DFT results

Within DFT (PBEsol), a slab cut parallel to the (10-10) plane of Sc-Ru-Ni-Sn compound Sc3Ru2NiSn3 (approximately 13 Å thick, indexed in the unit cell of the ordered structure) is found to have an a-axis lattice constant of 3.373 angstrom, a b-axis length of 7.393 angstrom, an average nearest-neighbor distance of 2.652 angstrom and an out-of-plane distance between the outermost atoms of 11.17 angstrom.
CoIn3 (P42/mnm) was studied in r2SCAN meta-GGA, where its a-axis lattice constant equals 6.813 angstrom, its lattice parameter c equals 7.078 angstrom, its density equals 8.156 g/cm3, its average nearest-neighbor distance equals 2.596 angstrom and its mean interatomic distance between cobalt and its 9 nearest neighbouring atoms equals 2.682 angstrom. When CoIn3 (P42/mnm) is measured, a = 6.829, c = 7.094 Å (diffraction).
Within HSE06 hybrid DFT, a titanium dopant on a gallium site (Ti(Ga)) in chalcopyrite copper thiogallate (6.25% Ti doping) is found to have an a-axis lattice constant of 5.362 angstrom, a lattice parameter c of 10.58 angstrom, an average bond length at the dopant site (4 nearest neighbors) of 2.357 angstrom and a relative change in volume per atom of 0.370 %.
Within r2SCAN meta-GGA, the Pd-Au-Al compound PdAu2Al6 (Immm) is found to have an a-axis lattice constant of 4.235 angstrom, a b-axis length of 5.976 angstrom, a lattice parameter c of 12.66 angstrom, a density of 6.861 g/cm3, an average nearest-neighbor distance of 2.557 angstrom and a minimum distance between any two atoms of 2.537 angstrom.
Sb2Se3 (diantimony triselenide) (C2/m) was studied in HSE06+D3, where its a-axis lattice constant equals 6.944 angstrom, its b-axis length equals 4.008 angstrom, its lattice parameter c equals 10.00 angstrom, its density equals 5.894 g/cm3, its average nearest-neighbor distance equals 2.814 angstrom and its mean interatomic distance between antimony and its 6 nearest neighbouring atoms equals 2.874 angstrom. As measured, Sb2Se3 (orthorhombic, Pnma) has a density of 5.84 g/cm³.
A sheet of ZnBr2 was studied in r2SCAN meta-GGA, where its a-axis lattice constant equals 3.856 angstrom and its out-of-plane distance between the outermost atoms equals 2.942 angstrom.
A gallium dopant on an aluminum site (Ga(Al)) (next to 8 Ag and 4 Al) in Ag-Al compound Ag5Al3 (P-4m2) (1/12 substitution) was studied in r2SCAN meta-GGA, where its a-axis lattice constant equals 3.984 angstrom, its lattice parameter c equals 8.262 angstrom, its average bond length at the dopant site (12 nearest neighbors) equals 2.856 angstrom and its relative change in volume per atom equals 0.188 %.
A two-dimensional crystal of ordered W0.4Mo0.6S1.8Se0.2 was studied in HSE06 hybrid DFT, where its a-axis lattice constant equals 3.167 angstrom, its b-axis length equals 27.42 angstrom and its out-of-plane distance between the outermost atoms equals 3.320 angstrom.
Within r2SCAN meta-GGA, a magnesium dopant on a copper site (Mg(Cu)) in sodium silver copper phosphide (Na4AgCuP2) (C2/m) (1/4 substitution) is found to have an a-axis lattice constant of 7.090 angstrom, a b-axis length of 8.640 angstrom, a lattice parameter c of 5.410 angstrom, an average bond length at the dopant site (2 nearest neighbors) of 2.419 angstrom and a relative change in volume per atom of 1.940 %.
Within r2SCAN meta-GGA, tantalum platinum silicide (TaPtSi) (Pnma) is found to have an a-axis lattice constant of 6.434 angstrom, a b-axis length of 3.801 angstrom, a lattice parameter c of 7.397 angstrom, a density of 14.84 g/cm3, an average nearest-neighbor distance of 2.471 angstrom and a mean interatomic distance between silicon and its 9 nearest neighbouring atoms of 2.599 angstrom. In the lab, it shows a = 6.399, b = 3.815, c = 7.367 Å (powder XRD, on the paper's own axes).
Within r2SCAN meta-GGA, a cadmium dopant on an aluminum site (Cd(Al)) (7-fold site) in Sr-Zn-Al compound SrZn2Al5 (Immm) (1/20 substitution) is found to have an a-axis lattice constant of 4.201 angstrom, a b-axis length of 7.324 angstrom, a lattice parameter c of 10.01 angstrom, an average bond length at the dopant site (7 nearest neighbors) of 2.817 angstrom and a relative change in volume per atom of 0.687 %.
Within r2SCAN meta-GGA, Cd substituting for Al (site 3 of 3) in Sc6InAl5 (C2/m) (1 in 10) is found to have an a-axis lattice constant of 8.390 angstrom, a b-axis length of 14.48 angstrom, a lattice parameter c of 4.825 angstrom, an average bond length at the dopant site (8 nearest neighbors) of 2.977 angstrom and a relative change in volume per atom of 1.351 %.